Calculated properties

FeLaN$_{2}$ (No. 152); r2SCAN; net spin moment 0.00 Bohr magnetons per atom
L12 Fe$_{3}$Ge; PBE; formation enthalpy -0.09 eV/atom
LaSbTe (No. 129); r²SCAN+D4; net spin moment 0.00 Bohr magnetons per atom
BCsH$_{4}$O$_{4}$ (No. 90), spin polarisation off; r2SCAN; crystallographic density D$_{x}$ 3.23 g/cm³; cohesive energy per atom 4.39 eV/atom
tetragonal Mo$_{5}$Si$_{3}$; r2SCAN; crystallographic density D$_{x}$ 8.24 g/cm³; energy relative to competing phases -27 meV per atom; cohesive energy per atom 5.67 eV/atom; density of states at the Fermi level 0.50 per eV per atom; vs observed: density = 8.24 g/cm³ (tetragonal)
AsO$_{4}$Sb (No. 11); r2SCAN; V/N 15.3 Å³/atom; vs observed: volume = 14.65 Å³/atom (diffraction)
ISY (No. 59); r²SCAN+D4; ε$_{s}$ 8.7
Au$_{3}$Li$_{2}$Sn (No. 164), pair: Li Sn; a learned potential; energy cost of the most favorable two-atom site exchange from a machine learning interatomic potential, in cells relaxed by that potential and not by DFT 0.36 eV; E(lowest other ordering) − E(crystal) from an ML potential (ML-relaxed cells without DFT relaxation, smallest cells only unless clearly negative in another) -9 meV per atom
AsBrSn (No. 164); r²SCAN+rVV10 with independent particles and r²SCAN+rVV10's gap; ion-clamped dielectric constant within the independent-particle approximation (IPA) 8.22; polarization anisotropy of the absorption onset 0.88 eV
K2SbF5 (Cmcm); r²SCAN+rVV10; net spin moment 0.00 Bohr magnetons per atom
F$_{6}$PbPd (No. 148); r2SCAN; orientation-averaged dn/dp 10.67 10⁻³ per GPa; maximum acousto-optic figure of merit M$_{2}$ for longitudinal waves 41.66 10⁻¹⁵ s³/kg; largest Brillouin scattering figure of merit n⁷p²/ρv 222.2 10⁻⁹ m² s/kg
PbLa2Se4 (I-42d); r²SCAN+rVV10; formation enthalpy -1.87 eV/atom